DFT results

Task: estimate the r2SCAN+D3(BJ) result for bismuth incorporated on the ruthenium sublattice (Bi(Ru)) in Sr2CaRuO6 [P2_1/c] (1 in 4) (remark: doubtful: it includes the strain energy of another functional's geometry).
Answer: substitution energy 1.05 eV

Q: What does PBEsol give for AlBN2 (010) [Pc] (11.3 Å film)?
A: The electron affinity is 2.15 eV.

Q: What does PBEsol give for Na5HCl4 [R-3m]?
A: The volume is 20.7 Å³ per atom.

Q: What does r2SCAN+rVV10 give for NiGeO3 (0001) [R-3] (13.6 Å film)?
A: The net moment is 0.40 μB per atom.

Q: What does r2SCAN give for tin incorporated on the gallium sublattice (Sn(Ga)) in BaRh2GaAs [I4mm] (1 in 5)?
A: The density of states within about 0.4 eV of the Fermi level is 0.354 states/eV per atom.

Q: What does HSE06 give for ordered SrSe0.25Te0.75 [Cmmm]?
A: The hole mass (harmonic mean over directions) is 0.379 m_e.

Q: What does rev-vdW-DF2 give for Co7Ge3Si [P3m1] (remark: doubtful: it includes the strain energy of another functional's geometry)?
A: The energy of formation is -0.18 eV per atom.

Task: estimate the HSE06 result for Zr3Rh2AuAl3 (10-10) [P-62m] (18.8 Å film).
Answer: density of states within about 0.2 eV of the Fermi level 0.345 states/eV per atom

Q: What does HSE06 give for aluminum incorporated on the mercury sublattice (Al(Hg)) in mercury polonide [P3_121] (1 in 12)?
A: The theoretical gap between filled and empty levels is 0.000 eV.

Task: estimate the HSE06 result for KGaPo2 (101) [I4/mcm] (5.5 Å film).
Answer: mean distance to the nearest neighbour 2.979 Å, distance between the film's outermost nuclei 3.729 Å and shortest distance between two atoms 2.729 Å

Q: What does r2SCAN give for neutral phosphorus on the indium site (P(In)) (next to 3 As and 1 P) in In4Ga2PAs5 [C2] (36-atom cell, from the pure elements)?
A: The defect formation energy is 2.56 eV.

Q: What does HSE06 give for a neutral sulfur monovacancy (V(S)) (site 4 of 4) in a sheet of W2MoS4Te2 (27-atom cell)?
A: The theoretical widest gap near the Fermi level is 1.086 eV and the theoretical gap between filled and empty levels is 1.086 eV.

Task: estimate the WC result for Sr2Ca2MgZn3 [Fmmm] (remark: doubtful: it includes the strain energy of another functional's geometry).
Answer: energy of mixing from Sr4MgZn3 and Ca4MgZn3 in the I4/mmm structure 8.589 meV/atom

Q: What does SG4 give for A15 elemental tantalum?
A: The volume is 18.2 Å³ per atom.
As measured, Ta (P-421m) has a volume of 18.41 Å³/atom (diffraction).

Task: estimate the PBEsol result for titanium orthosilicate [I4_1/a] (remark: doubtful: it relaxed to a cell whose proportions differ from the given one's by over 8%).
Answer: volume 8.8 Å³ per atom

Q: What does HISS give for neutral rhenium on the lithium site (Re(Li)) in LiNbO3-type LiReO3 (40-atom cell)?
A: The density of states within about 0.4 eV of the Fermi level is 0.296 states/eV per atom.